Simulation summary

Calculations on Ga2AlBP4 [I-42m, tetragonal] with hybrid DFT (HSE06) yield a calculated energy band gap of 1.83 eV.
With DD-RSH-CAM, we obtain for wurtzite ZnS [P63mc] (+2% biaxial strain in the (10-10) plane, other dimensions held) a calculated energy band gap of 3.73 eV. As measured, unstrained ZnS (2H, P63mc) has a band gap of 3.91 eV (2 K, gap at Gamma).
With r2SCAN+D3(BJ), we obtain for InSbSe3 [Cm, monoclinic] a calculated energy band gap of 0.67 eV. When InSbSe3 (α, orthorhombic) is measured, the band gap is 1.1 eV.
Calculations on NaGeP [R3m, rhombohedral] with hybrid DFT (HSE06) yield a calculated energy band gap of 1.15 eV.
Calculations on CdB2PbO6 [R-3, rhombohedral] with r2SCAN+rVV10 yield a calculated energy band gap of 1.82 eV.
With hybrid DFT (HSE06), we obtain for MgScZr [P3m1, trigonal] a calculated energy band gap of 0.00 eV.
Calculations on Ta2CrTiMn2 [C2/m, monoclinic] with DFT (r2SCAN) (remark: doubtful) yield a calculated energy band gap of 0.00 eV.
With HISS+SOC, we obtain for Ba3GeO [Imma, orthorhombic] a calculated energy band gap of 0.35 eV. Measurements on Ba3GeO (orthorhombic inverse perovskite, Pnma) find a band gap of 0.58 eV (ceramic, 300 K, diffuse reflectance).
Calculations on Ba2AlNbO6 [Fm-3m] (+2.4% uniaxial strain along [111], other dimensions held) with DFT (r2SCAN) yield a calculated energy band gap of 3.38 eV.
With LC-ωPBE, we obtain for Al2PSb [R3m, rhombohedral] ((0001)-plane biaxial strain: +2.4%, cell clamped out of plane) a calculated energy band gap of 5.40 eV.
With HSE03, we obtain for NaCdP [P-6m2, hexagonal] a calculated energy band gap of 0.44 eV.
With r2SCAN+D3(BJ)-ATM, we obtain for Cs2PoI6 [I4/m, tetragonal] (under biaxial strain of +3% in the (001) plane) a calculated energy band gap of 1.81 eV.
With DFT (r2SCAN), we obtain for SrFe2O6 [P-31m] (remark: not the ground state) a calculated energy band gap of 1.04 eV.
Calculations on In2Al5Sb4As3 [R3m, rhombohedral] (under 3 GPa) with hybrid DFT (HSE06) yield a calculated energy band gap of 1.25 eV.
With hybrid DFT (HSE06), we obtain for TaGeSb [P4/nmm, tetragonal] a calculated energy band gap of 0.00 eV.
Calculations on MoSi [P2_13, cubic] with DFT (PBEsol) yield a calculated energy band gap of 0.00 eV.
With GW (G0W0@HSE06), we obtain for Li3PSe3S [Cm] a calculated energy band gap of 4.05 eV.
With optB86b-vdW, we obtain for Mg3Sc4Al [P4/mmm, tetragonal] a calculated energy band gap of 0.00 eV.
With hybrid DFT (HSE06), we obtain for Sr2PbSe3 [P-3m1, trigonal] a calculated energy band gap of 2.37 eV.
With r2SCAN0, we obtain for SrPbTeO6 [P312, trigonal] ([0001], [11-20] shear strain component = +4.5%) a calculated energy band gap of 4.38 eV.
With vdW-DF2, we obtain for RbBiSe2 [R-3m, rhombohedral] a calculated energy band gap of 0.98 eV.
Calculations on InGa2Al3P6 [P-4m2, tetragonal] (under 0.5 GPa) with hybrid DFT (HSE06) yield a calculated energy band gap of 2.26 eV.
Calculations on Pb2ZnO2Br2 [C2/m, monoclinic] (using the Pb2ZnO2I2 cell parameters) with r2SCAN+rVV10 yield a calculated energy band gap of 2.79 eV.
Calculations on In4GaP2Sb3 [R3m, rhombohedral] ((0001)-plane biaxial strain: +2%, cell clamped out of plane) with hybrid DFT (HSE06) yield a calculated energy band gap of 0.00 eV.
With DFT (PBEsol), we obtain for PbSiO3 (lead metasilicate) [Pm-3m, cubic] a calculated energy band gap of 1.61 eV.
With DFT (r2SCAN), we obtain for TaNb3S8 [C2/m, monoclinic] a calculated energy band gap of 0.00 eV.
Calculations on rhombohedral antimony ([1-100], [0001] shear strain component = +2.25%) with DFT (PBEsol) yield a calculated energy band gap of 0.00 eV. Experiment gives unstrained Sb (amorphous) a band gap of 0.1 eV.
Calculations on Al4P3Sb [Amm2] (+2% uniaxial strain along [100]) with hybrid DFT (HSE06) yield a calculated energy band gap of 1.23 eV.
With r2SCAN+SOC, we obtain for CuPd [P3m1, trigonal] (using the RhPd cell parameters) a calculated energy band gap of 0.00 eV. As measured, unstrained CuPd (Pm-3m) has a band gap of 0 eV (metallic, no gap).
With DD-RSH-CAM, we obtain for epsilon-InSe [P-6m2] (+2.25% shear strain between [1-100] and [0001]) a calculated energy band gap of 1.50 eV. Experimentally, unstrained InSe (P-6m2) has a band gap of 1.31 eV (4 K, near-band-edge photoluminescence peak).
Calculations on Pd2InF8 [C2/m, monoclinic] (uniaxial strain ∥ [010]: -1%) with hybrid DFT (HSE06) yield a calculated energy band gap of 0.00 eV.
Calculations on HgSe (mercuric selenide) [Pnma, orthorhombic] (under biaxial strain of -0.75% in the (100) plane) with r2SCANh yield a calculated energy band gap of 0.88 eV. As measured, unstrained HgSe (F-43m) has a band gap of 0.0 eV (zero-gap material).